First-principles data

* antifluorite disodium oxide: PBE volume 14.8 Å³/atom; vs lab value: volume 14.25 Å³/atom (diffraction)